| formula | space group | system | theory | result | experimental value |
|---|---|---|---|---|---|
| Li2MoO4 | Fd-3m | - | PBE | net spin moment 0.0 μB/atom | - |
| Pt2PaLu | No. 59 | - | r2SCAN | formation energy per atom -1.2 eV per atom | - |
| LuFe2Co3 | P6/mmm | - | PBE | crystal density 9.27 g/cc; E_hull (compound itself excluded from the hull) 16 meV/atom; E_coh per atom 4.99 eV per atom; electronic DOS g(EF) 0.63 per eV per atom | - |
| Rb3CuC4 | I4/mmm | - | r2SCAN | crystal density 2.58 g/cc; E_hull (compound itself excluded from the hull) 288 meV/atom; E_coh per atom 4.32 eV per atom | - |
| Tl2TeBr6 | I4/m | - | HSE06 | calculated VBM–CBM gap 2.6 eV | Tl2TeBr6 (P4/mnc): optical gap 2.06 eV (optical) |
| NbTiKO5 | No. 62 | - | r2SCAN+rVV10 | formation energy per atom -3.0 eV per atom | - |
| HfLa2N2Se2 | No. 139 | - | r2SCAN+rVV10 | formation energy per atom -2.1 eV per atom | - |
| AuKSe | No. 63 | - | HSE06+D3 | net spin moment 0.0 μB/atom | - |
| GdNaF4 | No. 143 | - | r2SCAN | atomic volume 12 Å³/atom | - |
| AlK2F5 | No. 123 | - | r2SCAN | crystal density 2.59 g/cc; E_coh per atom 4.73 eV per atom | AlK2F5 (AlK2F5-3, orthorhombic Pbcn): density 2.97 g/cm³ (single crystal, 293 K, X-ray density, single-crystal X-ray diffraction) |
| Au2LaCaGe2 | No. 164 | - | r2SCAN | net spin moment 0.0 μB/atom | - |
| La2SeS2 | P-3m1 | compare: structure | LDA against the same structure | LDA energy relative to the lower-energy structure reported for its trial 43 meV/atom | - |